Computed values

1. Ti6InPb (#200): N12 (remark: without LO-TO splitting) ω_max(Γ) 279 cm⁻¹
2. Rh2PdZn3 (#123), at 4 GPa: PET-OMAD-S (machine-learned potential) (remark: without LO-TO splitting) ω_max(Γ) 237 cm⁻¹
3. LaInO3 (P63/mmc), -2.4% biaxial strain in the (0001) plane: DFT-PBEsol (remark: without LO-TO splitting) ω_max(Γ) 608 cm⁻¹
4. wurtzite ZnS, +4.5% shear strain between [1-100] and [0001]: DFT-HSE06 (remark: without LO-TO splitting) ω_max(Γ) 334 cm⁻¹ [lab value: unstrained ZnS (F-43m): highest zone-centre phonon = 277.5 cm⁻¹ (16 K, Raman scattering)]
5. CaTlSeCl (R3m): rVV10 (remark: without LO-TO splitting) ω_max(Γ) 213 cm⁻¹
6. WTiSe3Te (#156): r2SCAN+rVV10 (remark: without LO-TO splitting) ω_max(Γ) 336 cm⁻¹
7. ordered Ga0.75Al0.25Sb (#38), -1.2% uniaxial strain along [001]: SOGGA (remark: without LO-TO splitting) ω_max(Γ) 325 cm⁻¹
8. ordered Mg0.5Zn0.5Te (#115): DFT-r2SCAN (remark: without LO-TO splitting) ω_max(Γ) 301 cm⁻¹
9. Au4SrAs2 (#166): MACE-MPA-0 (machine-learned potential) (remark: without LO-TO splitting) ω_max(Γ) 117 cm⁻¹
10. ZrRu3Si2 (#191): DFT-PBEsol (remark: without LO-TO splitting) ω_max(Γ) 489 cm⁻¹
11. Au2C (#194): DFT-PBEsol (remark: without LO-TO splitting) ω_max(Γ) 266 cm⁻¹
12. Sc2RuIr (#123): PET-OMAD-S (machine-learned potential) (remark: without LO-TO splitting) ω_max(Γ) 331 cm⁻¹